DFT results

Formula & Space group & Case & Method & Remark & Result & measured \\
\hline
Ca2H6Ru & Fm-3m & (111) slab, film thickness 8.2 Å & HSE06 hybrid DFT & - & distance between the film's outermost nuclei 6.143 Å; shortest distance between two atoms 1.708 Å & - \\
Co2Cu6NiPt & Pm & - & PBEsol+DMFT & - & largest lasting moment of a d shell in the paramagnet 1.148 μB; largest instantaneous moment of a d shell 1.716 μB; mass enhancement of the quasiparticles 2.899 & - \\
CuInSe3Sr & P21/m & (010) slab, film thickness 6.1 Å & HISS+SOC & - & calculated smallest direct gap 2.068 eV & - \\
Cu2HfS2Se & P21/m & - & PET-MAD-S 1.6 (machine-learned potential) & - & transverse speed of sound in a polycrystal 1.980 km/s; elastic Debye temperature 241.6 K & - \\
Ba4Sb3 & I-43d & neutral Sb interstitial, 28-atom cell & r2SCAN meta-GGA & - & density of states within about 0.4 eV of the Fermi level 0.460 states/eV per atom & - \\
AgGe2P3 & Cc & - & r2SCAN meta-GGA & - & formation energy -0.01 eV/atom & - \\
Ni2Pt4TiZr5 & Pm & - & BEEF-vdW & doubtful: it includes the strain energy of another functional's geometry & energy of mixing from Ti3Pt2Ni and Zr3Pt2Ni in the P21/m structure 8.743 meV/atom & - \\
O2Zr & Pca21 & - & PBEsol+SOC & - & calculated widest gap near the Fermi level 3.803 eV; calculated gap between filled and empty levels 3.803 eV & O2Zr (P21/c): band gap = 5.5 eV \\